When unstrained Si (4-layer polytype, P63/mmc) is measured, the highest zone-centre phonon is 516 cm⁻¹ (powder, Raman at room temperature). Within WC, hexagonal diamond silicon in P6_3/mmc, No. 194 (shear strain of +0.75% between the [1-100] and [11-20] directions) (remark: without LO-TO splitting) is found to have a highest zone-center phonon frequency of 512 cm-1.
Al2AsSb in P-4m2, No. 115 ((001) in-plane biaxial strain of +0.75%) was studied in PBE+D3(BJ), where its volume equals 26.0 Å³/atom.
Within LDA, dinickel silicide in I4/mmm, No. 139 is found to have a density of states within about 0.2 eV of the Fermi level of 0.387 states/eV per atom and a mean Fermi velocity of 6.781 10⁵ m/s.
Measurements on MgAl2C2 (P-3m1) find a volume of 11.49 Å³/atom (298 K, diffraction). Within r2SCAN, T2-MgAl2C2 in P-3m1 is found to have a volume of 11.4 Å³/atom.
KCsH2F4 in I422, No. 97 was studied in r2SCAN, where its volume equals 16.2 Å³/atom.
AuScO2 in P6_3/mmc, No. 194 was studied in GW (G0W0@PBEsol), where its calculated smallest direct gap equals 2.869 eV.
NbTaP2 in P4/mmm, No. 123 was studied in PBEsol (remark: without LO-TO splitting), where its highest zone-center phonon frequency equals 358 cm-1.
cadmium cyanamide in R-3m, No. 166 (pressure: 5 GPa) was studied in PBEsol (remark: without LO-TO splitting), where its highest zone-center phonon frequency equals 2086 cm-1.
Cu2AgNi in I4/mmm, No. 139 was studied in MACE-MPA-0 (machine-learned potential), where its shear modulus (Hill average) equals 44.03 GPa, its Young's modulus (Hill average) equals 118.7 GPa, its elastic constant C11 equals 156.2 GPa, its elastic constant C12 equals 115.4 GPa, its elastic constant C13 equals 116.6 GPa and its elastic constant C33 equals 164.9 GPa.
TiW2N3 in P-6m2 was studied in LDA, where its volume equals 9.6 Å³/atom.
AlCu2Ru in Fm-3m, No. 225 was studied in MACE-MPA-0 (machine-learned potential), where its elastic constant C11 equals 172.7 GPa, its elastic constant C12 equals 184.4 GPa and its elastic constant C44 equals 108.8 GPa.
Within PBEsol, NiRuSi2 in P4/mmm, No. 123 is found to have an elastic Debye temperature of 477.6 K.
Within EAM (force field), fcc platinum ((001) in-plane biaxial strain of +1.5%) is found to have an energy relative to the unstrained cell of 1.502 meV/atom and a mean in-plane stress, positive in tension of 0.984 GPa.
Li4H3Cl in Pm-3m, No. 221 was studied in PBE+D3(BJ), where its mean electron effective mass equals 0.50 m_e.
Within MS2, frankdicksonite (barium fluoride) is found to have a mean electron effective mass of 0.50 m_e.
Experimentally, unstrained BaSe (Fm-3m) has a band gap of 3.6 eV. rock-salt BaSe in Fm-3m (+0.5% biaxial strain in the (001) plane) was studied in LDA, where its calculated band gap equals 1.74 eV.
Within PBEsol, hexagonal lithium phosphide in P6_3/mmc, No. 194 ((0001) in-plane biaxial strain of -1%) (remark: doubtful) is found to have a mean lattice thermal conductivity at 300 K of 3.694 W/(m K), a lattice thermal conductivity across the c axis at 300 K of 3.799 W/(m K), a lattice thermal conductivity along the c axis at 300 K of 3.483 W/(m K) and a mean lattice thermal conductivity at 300 K with a single isotope of each element of 3.715 W/(m K).
Within PBEsol, WNb3 in Fm-3m, No. 225 is found to have a bulk modulus of 215 GPa.
Experiment gives CaTe (Fm-3m) at ambient pressure a bulk modulus of 42 GPa (powder). rocksalt calcium telluride (pressure: 0.5 GPa) was studied in PBEsol, where its bulk modulus equals 43 GPa.
Within r2SCAN, B2 YMg is found to have an electron-phonon coupling constant λ of 0.387 and an electrons' mean free path at 300 K of 4.063 nm.
CaCu5-type LaCu5 in P6/mmm was studied in AM05, where its density of states within about 0.2 eV of the Fermi level equals 0.638 states/eV per atom.
B3P2N in Imm2 was studied in PBE, where its formation energy equals -0.35 eV/atom.
When unstrained AgTi (P4/mmm) is measured, the volume is 17.17 Å³/atom (diffraction). B11 AgTi ((001) in-plane biaxial strain of +3%) was studied in PBE+rVV10L, where its volume equals 17.6 Å³/atom.
Experimentally, unstrained SnO2 (P42/mnm) has a volume of 11.91 Å³/atom (diffraction). Within rigid-ion Morse (force field), cassiterite (tin dioxide) ((001) in-plane biaxial strain of +3%) is found to have a volume of 12.5 Å³/atom.
Within PBEsol, HgMgSeTe in R3m, No. 160 (remark: doubtful: the gap is so narrow that the bands may be inverted) is found to have a mean electron effective mass of 0.04 m_e.
Within LDA, YTlSe2 in R-3m is found to have a volume of 26.8 Å³/atom.
AlB2N3 in I-4m2, No. 119 ((100) in-plane biaxial strain of +1%) was studied in PBEsol+D3(BJ) (remark: doubtful), where its hole mass (harmonic mean over directions) equals 0.789 m_e.
As measured, CdSe (P63mc) has an electron mass of 0.13 m_e (mean value). wurtzite cadmium selenide in P6_3mc, No. 186 was studied in PBEsol, where its mean electron effective mass equals 0.05 m_e.
Within LAK, SiGe in Pmma (-1.5% biaxial strain in the (001) plane) is found to have an energy relative to the unstrained cell of 5.330 meV/atom and a mean in-plane stress, positive in tension of -2.613 GPa.
Within PBEsol, rhombohedral Al4C3 in R-3m (at 4 GPa) is found to have a lowest optical phonon at the zone centre (negative if imaginary) of 167.1 cm⁻¹, a mean lattice thermal conductivity at 300 K of 29.89 W/(m K), a lattice thermal conductivity across the c axis at 300 K of 31.32 W/(m K), a lattice thermal conductivity along the c axis at 300 K of 27.02 W/(m K) and a mean lattice thermal conductivity at 300 K with a single isotope of each element of 29.94 W/(m K).
Within PBEsol, AlInO3 in R3m, No. 160 ((0001) in-plane biaxial strain of +2.4%) is found to have a shear modulus (Hill average) of 82.52 GPa, a Young's modulus (Hill average) of 214.0 GPa, an elastic constant C11 of 262.3 GPa, an elastic constant C12 of 125.7 GPa and an elastic constant C13 of 127.2 GPa.
GaSrSiH in P3m1, No. 156 was studied in PBE, where its hole mass (harmonic mean over directions) equals 0.499 m_e.